Simulation summary

Calculations on a slab model of the (100) surface of intermetallic MnAl₃ (about 9 Å thick, with Ga for the outermost Al) with PBEsol yield a calculated E_g of 0.00 eV.

Calculations on CuBSSe in I2₁2₁2₁ with PBEsol yield an incompressibility of 114 GPa.

Calculations on the (010) facet of CuCd₂InSe₄ (copper cadmium indium selenide) in Cm (4.2 Å film) with HISS yield a calculated E_g of 2.64 eV. Experiment gives bulk CuCd2InSe4 (alloy, F-43m) a band gap of 1.05 eV.

With TASK, we obtain for an antimony-for-nickel substitution (Sb_{Ni}) (6-fold site) in Ni₂Mo₃O₈ (nickel molybdenum oxide) in P6₃mc (1 in 4) a total spin magnetic moment of the cell of 5 μ_B.